First-principles data

[GW (G₀W₀@PBEsol)] B2AsSb (space group #156), -2.4% biaxial strain in the (0001) plane: computed direct band gap = 2.165 eV
[PBE] La2Pd3IrSi4 (space group P4mm), on the lattice of La2Pd3IrGe4: computed energy band gap = 0.00 eV
[PBE] Li2MnCl4 (space group Fmmm), +1.5% biaxial strain in the (001) plane (remark: doubtful): CBM effective mass = 8.12 m_e
[PBE+D3(BJ)] ordered GaSe0.75S0.25 (space group #156), +2% biaxial strain in the (0001) plane: harmonic average of the effective mass of holes over crystal directions = 0.196 m_e, strain energy = 6.129 meV atom⁻¹, avg. in-plane stress (+ = tension) = 2.130 GPa
[rev-vdW-DF2] ordered W0.25Mo0.75Te2 (space group #44), +1.2% uniaxial strain along [001]: computed direct band gap = 0.933 eV
[LAK] Ag9Ni (space group #187): near-Fermi-level density of states (DOS, window half-width ≈ 0.2 eV) = 0.381 states/eV per atom, spin polarisation in the vicinity of the Fermi level = -28.98 %, largest local magnetic moment (spin contribution) = 0.688 μB
[PBE] hexagonal AlYO3 (remark: doubtful: it includes the strain energy of another functional's geometry): ΔE relative to Pm-3m = -56.22 meV atom⁻¹
[r²SCAN+rVV10] BN (space group #187): average volume per atom = 8.8 Å^3/atom [experiment: BN (F-43m): volume = 5.91 Å³/atom (diffraction)]
[PBE] ZnFeMn2C (space group #123), +0.8% uniaxial strain along [001]: average volume per atom = 11.3 Å^3/atom
[PBE+D3(BJ)] PtAs2 (space group #164), started as C2/m: crystallographic density D_x = 10.60 g/cm^3, mean nearest-neighbour distance = 2.533 Å, unit-cell edge length a = 3.573 Å, c-axis lattice parameter = 4.886 Å, shortest interatomic distance involving Pt = 2.533 Å [experiment: PtAs2 (sperrylite, Pa-3): density = 10.6 g/cm³]
[PBE+D3(BJ)] Al4SbAs3 (space group Pmm2): formation energy from the elements = -0.32 eV per atom
[GFN1-xTB (tight binding)] SiGe5 (space group #119): average volume per atom = 23.9 Å^3/atom
[PBEsol+D3] PbCa3F8 (space group #221): formation energy from the elements = -3.87 eV per atom
[PBEsol] kesterite SnZnCu2Se4 (space group #82), -1.2% biaxial strain in the (001) plane: average volume per atom = 22.5 Å^3/atom [experiment: unstrained SnZnCu2Se4 (I-42m): volume = 22.93 Å³/atom (diffraction)]
[vdW-DF] ordered CdSe0.5Te0.5 (space group #166): near-Fermi-level density of states (DOS, window half-width ≈ 0.2 eV) = 0.318 states/eV per atom, mean Fermi speed = 3.827 10⁵ m/s
[r2SCAN] ZnMg5O6 (space group #164): CBM effective mass = 0.44 m_e
[PBE] Cd4SnS4Se (space group #119): harmonic average of the effective mass of holes over crystal directions = 1.827 m_e
[r2SCAN] SnTaS4, free-standing 2D crystal: near-Fermi-level density of states (DOS, window half-width ≈ 0.2 eV) = 0.396 states/eV per atom
[SevenNet-l3i5 (machine-learned potential)] W2VNb (space group #8): formation energy from the elements = -0.05 eV per atom
[PBE+D3(BJ)] ordered W0.5Mo0.5Se2 (space group #12), -3% uniaxial strain along [010]: longest Se bond length in the first coordination shell = 2.541 Å, mean ε_trans = 0.508 %
[MACE-MPA-0 (machine-learned potential)] Zr2HfCN2 (space group #156): bulk elastic modulus = 259 GPa
[PET-MAD-S 1.6 (machine-learned potential)] VW2MoSi8 (space group P2/m), +2% biaxial strain in the (010) plane: strain energy = 15.39 meV atom⁻¹, avg. in-plane stress (+ = tension) = 9.031 GPa
[PBEsol] Si2CGe (space group #8), -2% biaxial strain in the (001) plane: longest Ge bond length in the first coordination shell = 2.462 Å, ε_⊥ (normal to the (001) plane) = 1.503 %
[GW (G₀W₀@LDA)] SnHfS2Se2 (space group #156): computed direct band gap = 1.859 eV